Compound  Space group  Method  Volume [Å³/atom]  measured
tetragonal Ir₂LaSi₂  I4/mmm  r²SCAN  18  volume = 17.18 Å³/atom (diffraction)